Computed values

Compound & Space group & Case & experiment & Theory & Volume [Å^3/atom] \\
\hline
L12 Pt$_3$Ag & - & +2.4% isotropic strain within the (001) plane & unstrained Pt3Ag (Pm-3m): volume 14.83 Å³/atom (diffraction) & r²SCAN & 16 \\
triclinic ordered Ag$_2$GeSTe$_{1.5}$Se$_{0.5}$ & P1, no. 1 & - & - & PET-OMat-S (machine-learned potential) & 28 \\
gamma''-NbNi$_3$ & I4/mmm, no. 139 & +1% [110] uniaxial strain & unstrained NbNi3 (I4/mmm): volume 12.14 Å³/atom (diffraction) & HISS & 12 \\
monoclinic ordered Cu$_2$ZrSe$_{1.5}$S$_{1.5}$ & Cm, no. 8 & -4.5% isotropic strain within the (001) plane & - & r²SCAN & 19 \\
orthorhombic ordered Cd$_{0.25}$Hg$_{0.75}$Se$_{0.5}$Te$_{0.5}$ & Cmm2, no. 35 & - & - & PBEsol & 31 \\
monoclinic Al1 As1 Ga3 N3 & Cm, no. 8 & - & - & N12 & 13 \\
rhombohedral Mg1 Pb1 S2 & R$\bar{3}$m, no. 166 & - & - & PBEsol & 22 \\
MgZnO2 & R3m & at 2.5 GPa & - & PET-MAD-S 1.6+D3(BJ) (machine-learned potential) & 11 \\
rhombohedral ordered Ga$_{0.75}$Al$_{0.25}$N & R3m, no. 160 & +0.8% [11$\bar{2}$0] uniaxial strain & - & PET-OMat-S (machine-learned potential) & 12 \\
trigonal Au2 La1 P2 Sr1 & P$\bar{3}$m1, no. 164 & -3.6% [11$\bar{2}$0] uniaxial strain & - & PBEsol & 22 \\
monoclinic B1 N6 Sc5 & P2/m, no. 10 & - & - & PBEsol & 10 \\
MgSnN2 & R3m & - & - & PET-OMat-S (machine-learned potential) & 14 \\
monoclinic Cs2 S4 Sn1 Th1 & P2/m, no. 10 & - & - & r²SCAN & 32 \\
cubic Co1 Fe1 Ga1 V1 & F$\bar{4}$3m, no. 216 & +0.8% isotropic strain within the (001) plane & - & PBEsol & 11 \\
tetragonal C1 In1 Ti2 Zr1 & P4/mmm, no. 123 & - & - & WC & 16 \\
NaLiAu2F8 & C2/m & +1.2% biaxial strain in the (001) plane & - & PBEsol & 15 \\